CdHgZn6Te8 (Cm, monoclinic), uniaxial [010] strain of +3% by GGA-PBEsol => electron band mass 0.06 m0
PICl6 (P-421m, tetragonal), external pressure of 4 GPa by rev-vdW-DF2 => volume per atom 24.6 Å^3/atom
UGe2 (Cmmm, orthorhombic), biaxially strained by +1.5% in the (100) plane by r²SCAN => net magnetization 0.67 μB/atom [measured: unstrained UGe2 (orthorhombic, Cmmm): saturation moment per atom 0.493 μB (ordered moment)]
AuAg2SnBi (P3m1, trigonal) by HSE12s => DOS within ~0.2 eV of E_F 0.404 states/eV per atom
VCrMnGe (F-43m, cubic) by GGA-PBEsol (remark: doubtful) => a-axis length 5.760 Å, crystallographic density D_x 8.011 g cm⁻³, average distance from each atom to its closest neighbor 2.494 Å, distance from chromium to the closest atom in its first coordination shell 2.494 Å, distance from Cr to its farthest first-shell neighbor 2.494 Å
RbKGeF6 (P312) by GGA-PBEsol => volume per atom 19.1 Å^3/atom
BaRh2Sn (R-3m) by OFR2 (remark: doubtful: it includes the strain energy of another functional's geometry) => ΔE_f -0.44 eV atom⁻¹
Bi4Sc4Se8TeS3 (Pm), on the lattice of Bi4As4Se8TeS3 by rev-vdW-DF2 (remark: doubtful) => electron band mass 0.30 m0
HfSiSe (P4/nmm, tetragonal), +2% biaxial (100) strain at constant perpendicular cell length by GGA-PBEsol => elastic strain energy 11.32 meV atom⁻¹, average in-plane stress (tensile positive) 5.059 GPa
TiRuNi3Al3 (Amm2, orthorhombic), uniaxial [100] strain of -1.6% by GGA-PBEsol => DOS within ~0.2 eV of E_F 0.638 states/eV per atom, elastic strain energy 2.508 meV atom⁻¹, σ (uniaxial, tension positive) -3.730 GPa
Cd2GaBiO6 (R3, rhombohedral) by vdW-DF2 => bulk modulus B 109 GPa
Ga3AlN2As2 (Pm, monoclinic), biaxially strained by +2% in the (001) plane by GGA-PBEsol => DOS within ~0.2 eV of E_F 0.037 states/eV per atom, elastic strain energy 7.174 meV atom⁻¹, average in-plane stress (tensile positive) 3.584 GPa
CrIn2Se2S2 (Imma, orthorhombic), spins antiparallel between neighbouring (110) planes by r²SCAN => volume per atom 23.6 Å^3/atom
Cu2MnF6 (C2/m, monoclinic) by MGGAC => net magnetization 0.60 μB/atom
Ca3Zn2As4 (C2/m, monoclinic) by PET-OMat-S (machine-learned potential) => G_Hill 28.22 GPa, Young's modulus (Voigt–Reuss–Hill average) 71.44 GPa, Poisson's ratio (Voigt–Reuss–Hill average) 0.266, longitudinal wave velocity of the polycrystalline aggregate 4.443 km s⁻¹, transverse acoustic velocity v_T in polycrystalline form 2.509 km s⁻¹, Debye temperature (elastic) 293.6 K
KCuC2 (P4/mmm, tetragonal) by r²SCAN+D3(BJ) => ΔE_f 0.24 eV atom⁻¹
Re3Pt12Ni (P4/mmm, tetragonal) by GGA-PBEsol => calculated E_g 0.00 eV
Ir3NiSi2 (Fmmm) by vdW-DF-cx (remark: doubtful: it includes the strain energy of another functional's geometry) => ΔE relative to the P-4m2 configuration 12.82 meV atom⁻¹
ReSSe (R3m) by optB88-vdW => ΔE_f -0.26 eV atom⁻¹
Ta4VMn5 (P4/mmm, tetragonal), biaxially strained by +2% in the (001) plane by r²SCAN => strain perpendicular to the (001) plane -0.943 %
Ga2Al4P5As (Cm, monoclinic), biaxially strained by +3% in the (001) plane by r²SCAN => harmonic mean of the directional hole effective masses 0.305 m0, elastic strain energy 17.87 meV atom⁻¹, average in-plane stress (tensile positive) 4.511 GPa
InB3P4 (P3m1, trigonal) by HSE => calculated E_g 0.00 eV
Pd (Fm-3m, cubic), biaxially strained by +1.5% in the (111) plane by GGA-PBEsol => volume per atom 14.8 Å^3/atom [measured: unstrained Pd (Fm-3m): volume 14.71 Å³/atom (diffraction)]
MAX-phase Ti2GaC, uniaxial [0001] strain of -2.4% by DFT-LDA => DOS within ~0.2 eV of E_F 0.358 states/eV per atom
87R-SiC by SG4 => ΔE_f -0.28 eV atom⁻¹ [measured: SiC (cubic, beta, F-43m): formation enthalpy -65.3 kJ/mol (298.15 K)]
Ge3Cl4Br2 (P-3m1, trigonal) by DFT-LDA => electron band mass 0.50 m0
TiIr (P4/mmm), +1.8% shear strain between [001] and [100] by DFT-LDA => DOS within ~0.2 eV of E_F 0.992 states/eV per atom, average v_F 4.376 10⁵ m/s, elastic strain energy 1.100 meV atom⁻¹, shear stress 1.422 GPa
CrMn2Ni (Fm-3m, cubic) by revTPSS (remark: doubtful) => DOS within ~0.2 eV of E_F 1.164 states/eV per atom, average v_F 2.150 10⁵ m/s, electron spin polarization in an energy window around E_F -29.09 %, maximum spin magnetic moment on a single atom 2.809 μB
CoPt2Cu5 (I4/mmm) by MACE-MPA-0 (machine-learned potential) => c11 288.4 GPa, c12 41.42 GPa, c13 163.8 GPa, c33 220.2 GPa, c44 105.8 GPa
PbCdZnSe3 (P3m1, trigonal) by HSE => ΔE_f -0.62 eV atom⁻¹
NbFeIrNi (Pmmm, orthorhombic), biaxially strained by -3% in the (001) plane by GGA-PBEsol => volume per atom 12.6 Å^3/atom
half-Heusler TiPtGe (F-43m, cubic), biaxially strained by +1.2% in the (110) plane by GGA-PBEsol (remark: doubtful) => electron band mass 0.52 m0